Computed values

Compound; Symmetry; lab value; Functional; Bulk modulus [GPa]
η-carbide-type Zr3Zn3O; -; -; DFT (r2SCAN); 134
Ag1 Co2 La2; #65; -; DFT (r2SCAN); 57
Ag2 C2 O6 Zn1; #148; -; DFT (r2SCAN); 99
La2Pd2In; P4/mbm; bulk modulus 48 GPa (linear compressibilities under hydrostatic pressure); DFT (r2SCAN); 75